With DFT-r2SCAN, we obtain for rhombohedral LuHfHO3 (R3m) a volume of 11.1 Å³/atom.
With DFT-r2SCAN, we obtain for rhombohedral Au3HfTa3O11 (R-3c) a volume of 12.5 Å³/atom.
With DFT-HSE06, we obtain for orthorhombic K2AsP (P212121) a volume of 29.9 Å³/atom.
With r²SCAN+rVV10, we obtain for orthorhombic Si3O6S (Cmm2) a volume of 16.9 Å³/atom.
Calculations on monoclinic Cs4HgGa2SiTe8 (Cc) with DFT-r2SCAN yield a volume of 41.1 Å³/atom.
Calculations on orthorhombic CaZnPt2O6 (Cmmm) with DFT-r2SCAN yield a volume of 11.8 Å³/atom.
Calculations on trigonal Li2Ni6RhH9 (P-31m) with DFT-r2SCAN yield a volume of 6.6 Å³/atom.
Calculations on Ca2Se7O16 (P1) with DFT-r2SCAN yield a volume of 16.7 Å³/atom.
Measurements on Ag3Sn (Pmmn) find a volume of 18.49 Å³/atom (diffraction). With r²SCAN+rVV10, we obtain for hexagonal Ag3Sn (P63/mmc) a volume of 18.5 Å³/atom.
With DFT-r2SCAN, we obtain for CsLa2AgHgTe5 (P21/c) a volume of 37.4 Å³/atom.
Calculations on monoclinic Bi3Ni2Sb3O14 (C2) with r²SCAN+U yield a volume of 12.9 Å³/atom.
Calculations on hexagonal BaPt3Zn2 (P6/mmm) with DFT-r2SCAN yield a volume of 18.8 Å³/atom.
With r²SCAN+rVV10, we obtain for KPbO3 (Pm-3m) a volume of 15.3 Å³/atom.
With DFT-r2SCAN, we obtain for Li3Ti4O8 (R-3m) a volume of 9.7 Å³/atom.
Calculations on monoclinic Mn3GeO8 (C2/m) with DFT-HSE06 yield a volume of 9.2 Å³/atom.
With r²SCAN+rVV10, we obtain for monoclinic GeTeO4 (P21/m) a volume of 14.2 Å³/atom.